DFT results

Formula; Symmetry; Functional; Volume [Å³/atom]; lab value
ScTi3Pt3AuGe4; Pmm2, No. 25; r²SCAN; 18.2; -
Ag15GaBP15N32; I-4; r2SCANh; 10.8; -
NaTi3W2N6; R-3m; r²SCAN; 10.0; -
Cu2HgSiTeS3; Cm, No. 8; HSE; 21.6; -
KCuO; Ibca, No. 73; HSE; 19.9; KCuO (I-4m2): volume 19.82 Å³/atom (diffraction)
Cu16Zn8Sn8OTe7Se24; Cm, No. 8; HSEsol; 23.5; -
LuScSb2; R-3m, No. 166; r2SCAN+rVV10; 26.5; -
Rb2Mg5B4N8; C2/c, No. 15; r²SCAN; 15.9; -